Simulation summary

HSEsol gives zinc-blende InP a Debye temperature of 312 K. When it is measured, the Debye temperature is 425 K (quoted as acoustic-phonon Debye temperature, approximate).
r²SCAN gives rock-salt ClRb (geometry optimized at the r²SCAN-D4 level) an ε_inf of 2.25. In the lab, it shows an electronic permittivity of 2.19 (rock-salt, square of optical refractive index).
revPBE gives CeClMoO4 (Pc) a spin contribution to the Ce magnetic moment of 0.90 Bohr magnetons and a spin contribution to the Mo magnetic moment of 0.03 Bohr magnetons.
r²SCAN gives Cd6Yb (I23) an a of 15.596 Å. Experiment gives it a = 15.638 Å (diffraction).
vdW-DF3-opt2 predicts that ClMoNa3O4 (P4/nmm) has a volume per atom of 16.4 Å^3/atom. In experiments on it, the volume is 16.66 Å³/atom (296 K, diffraction).
r²SCAN predicts that Fe2LuO4 (R-3m) has a spin contribution to the Fe magnetic moment of 3.55 Bohr magnetons.
r²SCAN predicts that A15 Cr3Ir has a ΔH_f of -0.04 eV per atom.
r2SCANh gives calcite CCaO3 a computed E_g^dir of 7.01 eV.